Computed values

* cubic potassium hexaiodoplatinate: PBEsol mean atomic volume 37.6 Å^3/atom [lab value: K2PtI6 (P4/mnc): volume 37.90 Å³/atom (diffraction)]
* Zn5STe4 (R3m), -1.2% biaxial strain in the (0001) plane: Stillinger-Weber (force field) mean atomic volume 26.2 Å^3/atom
* Al3GaP4 (P-43m), -0.8% biaxial strain in the (111) plane: PBE lattice parameter a 5.484 Å, crystallographic density D_x 2.764 g/cm3, average nearest-neighbour interatomic distance 2.371 Å, shortest center-to-vertex distance in the P coordination polyhedron 2.370 Å, longest P–neighbour distance in the first coordination sphere 2.389 Å, lattice strain perpendicular to the (111) planes 0.465 %
* VReTe4, 2D sheet: PBEsol reciprocal of the direction-averaged inverse hole effective mass 1.122 mₑ
* HfTiNbN3 (I4mm), -0.5% uniaxial strain along [110]: PBE average DOS within approximately ±0.2 eV of the Fermi level 0.380 states/eV per atom
* InAlO3 (R32): HSE06@PBE calculated band gap 3.96 eV
* GaS, sheet, +1.6% uniaxial strain along a shortest lattice vector: SCAN conduction band minimum below the vacuum level 3.63 eV
* Cd3Be3S5Se (P3m1), -1% uniaxial strain along [0001]: PET-MAD-S 1.6 (machine-learned potential) mean atomic volume 20.0 Å^3/atom
* CsCl-type MgSc: PBEsol mean atomic volume 22.6 Å^3/atom
* vacancy-ordered double perovskite cesium hexachlorostannate (Fm-3m), -2% biaxial strain in the (001) plane: PET-OMAD-S+D3(BJ) (machine-learned potential) (remark: without LO-TO splitting) highest phonon wavenumber at q = 0 (without LO–TO splitting) 306 cm⁻¹ [lab value: unstrained Cs2SnCl6 (vacancy-ordered double perovskite, Fm-3m): highest zone-centre phonon 308 cm⁻¹ (powder, Raman spectroscopy)]
* InScO3 (P3m1), on the lattice of LuScO3: PBEsol wavenumber of the lowest-lying optical phonon at the Brillouin zone centre (negative if imaginary) 139.7 cm⁻¹, mean electronic dielectric constant ε_∞ 5.352, mean long-wavelength refractive index 2.313, optical anisotropy Δn (n_e − n_o) -0.076
* ZnSnS2 (P-6m2), at 1 GPa: HSE06@PBE calculated band gap 0.93 eV